First-principles data

## Bi2STeI2 (P3m1)
optPBE-vdW results
frequency of the lowest Γ-point optical mode (negative values denote imaginary frequencies): 14.63 cm^-1

## Ba2SH2 (I4/mmm)
GGA-PBEsol results
hole conductivity effective mass (directional harmonic mean): 1.443 m0
modulus of rigidity (Hill average): 18.20 GPa
polycrystalline Young's modulus (Hill): 47.57 GPa
elastic stiffness coefficient c11: 84.97 GPa
elastic stiffness coefficient c12: 15.07 GPa

## PtTe (Cmcm)
GGA-PBEsol results
λep: 0.405
electronic mean free path ℓ at room temperature: 10.74 nm

## Zr2Co (I4/mcm)
MACE-MPA-0 (machine-learned potential) results
frequency of the lowest Γ-point optical mode (negative values denote imaginary frequencies): 91.74 cm^-1

## Ti3MoRu2 (P4/mmm)
r2SCAN meta-GGA results
enthalpy of formation: -0.58 eV atom⁻¹

## La2SrSnO6 (R-3)
DFT-LDA results
enthalpy of formation: -3.10 eV atom⁻¹

## LuNi4In (F-43m)
DFT-LDA results
enthalpy of formation: -0.46 eV atom⁻¹

## HfAu5Al4 (P4/mmm), on the lattice of HfIr5Al4
vdW-DF2 results
theoretical bandgap energy: 0.00 eV

## Ca2Pd3 (Immm)
GGA-PBEsol results
remark: without LO-TO splitting
highest Γ-point phonon frequency: 232 cm^-1

## ordered Zr0.5Hf0.5O2 (I41/a)
r2SCAN meta-GGA results
enthalpy of formation: -3.83 eV atom⁻¹

## LuHAt2 (P63/mmc)
r2SCAN+D3(BJ) results
mean atomic volume: 27.3 Å³ per atom

## Nb2Ag (I4/mcm)
r2SCAN meta-GGA results
remark: doubtful: the average over energy may be far from the value at the Fermi level itself, and can even change the other way
average DOS within approximately ±0.2 eV of the Fermi level: 1.101 states/eV per atom

## Ba2PtSe (P4/mmm)
r2SCAN meta-GGA results
enthalpy of formation: -1.56 eV atom⁻¹

## ordered AlAs0.5Sb0.5 (P4/nmm)
SCAN results
remark: doubtful
average DOS within approximately ±0.2 eV of the Fermi level: 0.364 states/eV per atom

## PtMn (Pm-3m)
GW (G0W0@PBE) results
remark: not the ground state
theoretical bandgap energy: 0.00 eV
experimental value: PtMn (P4/mmm): band gap = 0 eV (metallic, no gap)

## Al3PSb2 (Imm2)
DFT-LDA results
enthalpy of formation: -0.31 eV atom⁻¹

## ordered Ge0.125Si0.875 (Cm)
HSE06 hybrid DFT results
theoretical Eg^dir: 1.441 eV

## WRuIrRh (Pmmm)
r2SCAN meta-GGA results
mean atomic volume: 14.2 Å³ per atom

## Ti4VPd3 (P4/mmm)
PET-MAD-S 1.6 (machine-learned potential) results
modulus of rigidity (Hill average): 33.07 GPa
polycrystalline Young's modulus (Hill): 92.10 GPa
elastic stiffness coefficient c11: 156.2 GPa
elastic stiffness coefficient c12: 128.3 GPa
elastic stiffness coefficient c13: 136.5 GPa
elastic stiffness coefficient c33: 176.1 GPa

## W3VCN (Imm2)
HSE06 hybrid DFT results
average DOS within approximately ±0.2 eV of the Fermi level: 0.255 states/eV per atom

## La2LuAlS6 (R3)
r2SCAN meta-GGA results
enthalpy of formation: -2.11 eV atom⁻¹

## Bi3GaSe6 (R3m)
vdW-DF3-opt2 results
remark: doubtful: the gap is so narrow that the bands may be crossed or inverted
theoretical Eg^dir: 0.359 eV

## ordered Mg0.25Cd0.25Hg0.25Zn0.25S (Pm)
HSE06 hybrid DFT results
remark: without LO-TO splitting
highest Γ-point phonon frequency: 347 cm^-1

## TaW2Nb (Pm), on the lattice of TaW2Mo
optB86b-vdW results
average DOS within approximately ±0.2 eV of the Fermi level: 0.650 states/eV per atom
average vF: 6.266 10⁵ m/s

## KGe2H3O5 (P1)
GGA-PBEsol results
enthalpy of formation: -1.24 eV atom⁻¹

## ScCu2Ga (P4/mmm)
HSE12 results
frequency of the lowest Γ-point optical mode (negative values denote imaginary frequencies): 108.9 cm^-1

## TaWCN (Pmn21)
MACE-MPA-0 (machine-learned potential) results
remark: doubtful: it relaxed to a cell whose proportions differ from the given one's by over 8%
incompressibility: 238 GPa

## Tl3VSeS3 (R3m)
HSE06 hybrid DFT results
enthalpy of formation: -0.65 eV atom⁻¹

## Y2CuZnSb2O2 (P-4m2)
MACE-MPA-0 (machine-learned potential) results
frequency of the lowest Γ-point optical mode (negative values denote imaginary frequencies): 48.89 cm^-1

## Al4N3P (P3m1), under 3 GPa pressure
HSE06 hybrid DFT results
remark: without LO-TO splitting
highest Γ-point phonon frequency: 809 cm^-1

## WCu2Ni (Pmmm)
GGA-PBEsol results
remark: without LO-TO splitting
highest Γ-point phonon frequency: 257 cm^-1

## VTa (P4/nmm)
MACE-MPA-0 (machine-learned potential) results
mean atomic volume: 15.9 Å³ per atom